Calculated properties

## adamite-type cobalt hydroxide phosphate
r²SCAN+U+rVV10 results
cell volume per atom: 11.1 Å3/atom

## hexagonal NiMg2 (20-21), nonmagnetic calculation
r2SCAN results
specific surface energy: 1.24 J m⁻²

## titanium iridium oxide Ti3IrO [Cmcm], (110) slab
r2SCAN results
work function Φ: 3.51 eV

## Ca5Si3F (112) [I4/mcm]
r2SCAN results
specific surface energy: 0.75 J m⁻²

## rhodium indium silicide Rh2InSi [Pnma], (201) slab
r2SCAN results
work function Φ: 4.52 eV

## intermetallic V8Ga (301) [I4/mmm]
r2SCAN results
work function Φ: 4.64 eV

## lithium rubidium molybdate (RbLiMoO4) [Cc]
r2SCAN results
net magnetization: 0.00 μB/atom

## cobalt tin boride Co21Sn2B6 [Fm-3m], double counting: fixed, bands: pbesol, kelvin: 300
PBEsol+DMFT at 300 K with a fixed double counting, paramagnetic results
DMFT-calculated electronic gap of the paramagnet: 0.0 eV
effective mass enhancement from dynamical mean-field theory: 1.88
γ_DMFT per f.u.: 281.7 mJ/(mol K²)
largest long-time local moment (z component, paramagnetic DMFT): 0.42 μ_B
largest single-axis instantaneous local moment from dynamical mean-field theory: 1.64 μ_B

## calcium cerium hydride Ca2Ce2H9 [I4/mmm]
r2SCAN results
heat of formation: -0.65 eV per atom

## intermetallic Zr3Fe8Cu [R3m]
r²SCAN with spin-orbit coupling, self-consistent results
MCA constant K from self-consistent r2SCAN calculations: -0.15 MJ/m³
MCA energy per magnetic atom calculated self-consistently with r²SCAN: -0.019 meV

## zinc beryllium sulfide Zn3BeS4 [R3m]
HSE06 results
net magnetization: 0.00 μB/atom

## Sc5SbTe5 [Cm], no spin
r2SCAN results
cell volume per atom: 27.4 Å3/atom

## half-Heusler MgCuSb [F-43m], (110) surface
r2SCAN results
specific surface energy: 0.83 J m⁻²

## Na2SiP2 (211) [Ibam]
r²SCAN+rVV10 results
specific surface energy: 0.53 J m⁻²

## intermetallic Li6PdZn2 (12-32) [R-3m]
r2SCAN results
work function Φ: 3.20 eV

## ReTeS [F-43m]
r²SCAN+rVV10 results
cell volume per atom: 21.3 Å3/atom
measured: volume = 21.19 Å³/atom (diffraction)

## intermetallic Ti5Mn7 [P-3m1]
PBEsol+DMFT at 600 K with a fixed double counting results
spectral weight on magnetic ions normalised to the total at the poorer edge of the DMFT energy gap, assigned 0 if there is no gap or a broad band sets it: 0.00 %

## rock-salt KCl [Fm-3m]
r2SCAN results
G: 10 GPa
Young's modulus E: 26 GPa
measured: shear modulus = 9.4 GPa (sylvite, 298 K, isotropic average), Young's modulus = 24.25 GPa (NaCl structure, polycrystal, 298 K, Voigt-Reuss-Hill average of single-crystal constants, from single-crystal elastic constants)

## Al2Se2S [Cc]
r2SCAN results
K0: 33 GPa

## Ca5Ac2 [I4/mmm]
r2SCAN results
G: 11 GPa
Young's modulus E: 27 GPa

## niobium iron silicide Nb4Fe4Si7 [I4/mmm]
r2SCAN results
max. atomic moment: 1.62 μ_B
saturation magnetization: 0.00 T
magnitude of the spin polarization at the Fermi level: 0.00 %
energy change from FM to the most stable non-FM ordering: -23 meV per magnetic atom

## vanadium molybdenum oxide V3MoO6 [R3]
r²SCANh results
net magnetization: 0.00 μB/atom

## intermetallic YFe2Al (01-15) [R-3m]
r2SCAN results
specific surface energy: 1.70 J m⁻²

## intermetallic TaCu3 [P4/mmm]
r2SCAN results
K0: 179 GPa

## silver nickel fluoride Ag6NiF12 [R-3], (21-31) slab
r2SCAN results
specific surface energy: 0.36 J m⁻²

## Mg2SiSe4 [Pnma]
r2SCAN results
G: 27 GPa
Young's modulus E: 68 GPa

## SbB3O6 [C2]
the RPA on formation and cohesion (on r²SCAN's orbitals) results
E_coh (RPA): 5.74 eV per atom
formation energy from exact exchange plus RPA correlation (EXX+RPA): -2.31 eV per atom

## Fe3Pt2 [I4/mmm]
r2SCAN results
cell volume per atom: 13.6 Å3/atom

## thallium bismuth fluoride TlBi2F7 [P21/c], (011) slab
r2SCAN results
specific surface energy: 0.19 J m⁻²

## LaRhO3 [Pnma]
HSE06 results
computed E_gap: 2.14 eV
measured: band gap = 1.35 eV

## Ti3Si2 [P4/mbm]
r2SCAN results
first-step H2 uptake by mass: 0.34 %

## Tl4SiS4 [Cc]
AMSET (on r²SCAN's bands) results
remark: without piezoelectric scattering
electron drift mobility in the PV cell: 7.4 cm² V⁻¹ s⁻¹
hole mobility (μh) of the cell's absorber: 4.0 cm² V⁻¹ s⁻¹